DFT results

formula	symmetry	system	functional	result	experiment
Ac2SiI2	P-3m1	-	rev-vdW-DF2	calculated smallest direct gap 0.315 eV	-
ordered GeS1.5Se0.5	Pm	in the Hf2S3Se lattice	HSE06+D3(BJ)	calculated smallest direct gap 1.206 eV	-
Sc2Y2GaN5	R-3m	-	HSE06	calculated smallest direct gap 2.128 eV	-
MgHgZnTe3	Imm2	-	GLLB-SC	calculated smallest direct gap 1.365 eV	-
FrRb2TaTe4	I-42m	-	DSH	calculated smallest direct gap 2.788 eV	-
GeC	P6_3/mmc	-1.2% [0001] uniaxial strain	HSE06	calculated smallest direct gap 1.119 eV	-
CuBC4N4	P-43m	-	CAM-B3LYP	calculated smallest direct gap 8.076 eV	-
C3H6N10O3	P1	at a pressure of 4 GPa	DD-r2SCANH	calculated smallest direct gap 3.452 eV	-
C4Cl3CoO4Si	R3	-	M11	calculated smallest direct gap 10.89 eV	-
C3H3IO2	Cmce	-	LDA	calculated smallest direct gap 2.606 eV	-
Bi6S4Se2Te3	Cm	-	HSE06+D3(BJ)	calculated smallest direct gap 0.826 eV	-
M-YNbO4	-	biaxial ε∥ = -2.25%, (010) plane	r2SCAN	calculated smallest direct gap 4.316 eV	unstrained YNbO4 (C2/c): band gap = 4.4 eV (transmittance)
Pb5SnSe6	C2/m	-	HSE06	calculated smallest direct gap 0.562 eV	-
CsAlAsH	P3m1	+2.4% biaxial strain in the (0001) plane	evGW@r2SCAN	calculated smallest direct gap 3.239 eV	-
SrHfPb2O6	P4mm	-	TASK	calculated smallest direct gap 2.324 eV	-
NaYIn2I6	R3	-	HSE06	calculated smallest direct gap 3.580 eV; hole mass (harmonic mean over directions) 1.592 m_e	-
PbAg2GeO4	I222	-	HSE06	calculated smallest direct gap 2.433 eV; median energy of the optical transitions 6.720 eV	-
Cd4Mg3ZnS2Te6	Cm	[010]–[100] shear strain: +3%	HSE06	calculated smallest direct gap 1.767 eV	-
IBr3	P-1	at a pressure of 1 GPa	rev-vdW-DF2	calculated smallest direct gap 0.726 eV	-
Ba2ScTaO6	Pmm2	-	AM05	calculated smallest direct gap 1.321 eV	Ba2ScTaO6 (Fm-3m): band gap = 4.66 eV (powder, diffuse reflectance)
SrPb2Te3	P-3m1	-	DD-RSH-CAM	calculated smallest direct gap 1.597 eV	-
FeSbTe	P2_1/c	-	revTPSS	calculated smallest direct gap 0.504 eV	-
Se2S	P2_1	-	LDA	calculated smallest direct gap 1.585 eV	-
Ca2Al2O5	Immm	-	PBEsol	calculated smallest direct gap 2.179 eV	-